How well do first-principles methods describe pyrite-type RhS2?

### Lattice constant a
| source | value | notes |
|---|---|---|
| expt. | 5.585 Å | pyrite type |
| expt. | 5.57 Å | C2 (pyrite type) |
| expt. | 5.607 Å | pyrite |
| PBEsol | 5.664 Å | calculated |

### Volume
| source | value | notes |
|---|---|---|
| expt. | 14.52 Å³/atom | diffraction |
| expt. | 14.40 Å³/atom | diffraction |
| r2SCAN | 15.75 Å³/atom | calculated |
| PBEsol | 15.14 Å³/atom | calculated |
| PBE | 15.85 Å³/atom | calculated |
| PET-OMAD-S (machine-learned potential) | 15.15 Å³/atom | calculated |